First-principles data

formula  symmetry  case  functional  remark  result  lab value
monoclinic Zr₂CoNiSi₄  Pm  biaxial ε∥ = -0.75%, (001) plane  CHGNet 0.3.0 (machine-learned potential)  -  strain-induced change in total energy 0.747 meV/atom; direction-averaged in-plane stress σip (positive for tension) -0.993 GPa  -
cubic TaSi  Fm3̄m  -  rev-vdW-DF2  -  computed energy band gap 0.00 eV  -
orthorhombic Mg₂Zn₂S₃Se  Amm2  biaxial ε∥ = +1%, (100) plane  PBE  -  V/N 22.8 Å³ per atom  -
monoclinic WZrS₂Te₂  Pm  +1.6% uniaxial deformation along [010]  PBE+D3(BJ)  -  d_max from Zr to its first coordination shell 2.529 Å; mean transverse strain ε_trans -0.347 %  -
elpasolite Cs₂LiLaI₆  -  -  BLYP  -  V/N 50.4 Å³ per atom  -
tetragonal Ba₂PbSnO₆  P4/mmm  -0.5% uniaxial deformation along [110]  r2SCAN  doubtful: the average over energy may be far from the value at the Fermi level itself, and can even change the other way  electronic DOS in a window of about ±0.2 eV centered on the Fermi energy 0.191 states/eV per atom  -
cubic Cs₂MnF₆  Fm3̄m  -  r2SCAN  -  mh* (harmonic average over directions) 4.982 m_e; maximum local spin moment 2.780 μ_B  -
YScInN3  P3m1  -3% biaxial strain in the (0001) plane  PET-OMAD-S (machine-learned potential)  -  strain-induced change in total energy 29.68 meV/atom; direction-averaged in-plane stress σip (positive for tension) -13.10 GPa  -
tetragonal TaNbO₅  I4mm  -  PBEsol  -  computed lowest direct band-gap energy E_dir 1.262 eV  -
tetragonal NaYAsBr  P4/mmm  (001) plane strained biaxially by -3%, remaining dimensions unchanged  optB88-vdW  -  strain-induced change in total energy 24.72 meV/atom; direction-averaged in-plane stress σip (positive for tension) -5.660 GPa  -
orthorhombic Cu₃NbSe₂S₂  Cmm2  -  PBE  -  formation energy per atom -0.58 eV per atom  -
ZrO2  Pca21  +2.4% uniaxial strain along [100]  HSE06@PBE  -  computed lowest direct band-gap energy E_dir 6.014 eV  unstrained ZrO2 (monoclinic, P21/c): smallest direct gap = 5.3 eV (electron energy loss spectroscopy)
In3Al2As4Sb  Cm  -  r2SCAN  -  computed energy band gap 0.73 eV  -
trigonal Se  P3₁21  biaxial ε∥ = +2%, (0001) plane  LDA  -  V/N 23.5 Å³ per atom  unstrained Se (P3221): volume = 27.10 Å³/atom (diffraction)
BaBrI  F-43m  -  HSE06  -  computed lowest direct band-gap energy E_dir 5.229 eV  BaBrI (Pnma): optical gap = 5.3 eV (78 K)
orthorhombic Li₂TiWO₆  Pmm2  -  CHGNet 0.3.0 (machine-learned potential)  without LO-TO splitting  highest-frequency Γ mode without LO–TO splitting 815 cm⁻¹  -
Ga4Te2SeS  -  sheet, +1.2% biaxial strain in its plane  LDA  -  strain-induced change in total energy 2.195 meV/atom; mean normal membrane stress (tension positive) 1.034 N/m  -
CsH2AsO4  P21  -  PBE  -  lowest Γ-point phonon frequency excluding acoustic modes (imaginary reported as negative) 33.79 cm⁻¹; mean electronic dielectric constant ε∞ 2.475; directionally averaged long-wavelength refractive index 1.573  CsH2AsO4 (I-42d): refractive index = 1.546 (at 632.8 nm, along c)
L12 ScAl₃  Pm3̄m  -  SevenNet-l3i5 (machine-learned potential)  without LO-TO splitting  highest-frequency Γ mode without LO–TO splitting 269 cm⁻¹  -
InBAlN3  P3m1  -  PET-OMat-S (machine-learned potential)  -  lowest Γ-point phonon frequency excluding acoustic modes (imaginary reported as negative) 14.94 cm⁻¹  -
cubic GaAs  -  sheared by +3% between the [110] and [001] axes  PBEsol  without LO-TO splitting  highest-frequency Γ mode without LO–TO splitting 267 cm⁻¹  unstrained GaAs (F-43m): highest zone-centre phonon = 269.1 cm⁻¹ (polycrystal, 295 K, micro-Raman)
tetragonal Ta₂N  I4₁/amd  -  PBE  doubtful: it includes the strain energy of another functional's geometry  formation energy per atom -0.83 eV per atom  Ta2N (phase not stated): formation enthalpy = -270.9 kJ/mol (298 K)
GeSe  -  ultrathin sheet  r2SCAN  -  computed energy band gap 1.03 eV  -
rhombohedral CuCdSe₂  R3m  fixed CuZnSe₂ cell  PBEsol  -  electronic DOS in a window of about ±0.2 eV centered on the Fermi energy 0.478 states/eV per atom; Fermi velocity averaged over the Fermi surface 4.817 10⁵ m/s  -
D023 HfAl₃  -  at 2.5 GPa  r2SCAN  -  electronic DOS in a window of about ±0.2 eV centered on the Fermi energy 0.269 states/eV per atom; melting point 1946 K  HfAl3 (I4/mmm) at ambient pressure: melting point = 1863 K (assessed phase diagram)
monoclinic Ge₂ScSbTe₅  Cm  -  MACE-MPA-0 (machine-learned potential)  -  V/N 31.3 Å³ per atom  -
NiCuIn  P3m1  -  r2SCAN  -  electronic DOS in a window of about ±0.2 eV centered on the Fermi energy 0.431 states/eV per atom  -
trigonal CoNiAs₂  P3̄m1  -0.8% uniaxial deformation along [112̄0]  PBE  -  electronic DOS in a window of about ±0.2 eV centered on the Fermi energy 0.673 states/eV per atom; Fermi velocity averaged over the Fermi surface 4.357 10⁵ m/s; strain-induced change in total energy 0.324 meV/atom; uniaxial tensile stress (negative in compression) -0.996 GPa  -
In5Ga2Sb7  R3m  -  MACE-MPA-0 (machine-learned potential)  -  bulk modulus B0 43 GPa  -
tetragonal In₄AlAs₅  I4̄m2  -2.4% uniaxial deformation along [100]  PBEsol  -  V/N 26.8 Å³ per atom  -
monoclinic CrMnO₄  P2₁/m  -  PBEsol  -  shortest O nearest-neighbour distance 1.870 Å; d_max from O to its first coordination shell 1.920 Å  -
monoclinic InGa₅Te₆  Cm  -  PET-MAD-S 1.6+D3(BJ) (machine-learned potential)  -  bulk modulus B0 24 GPa  -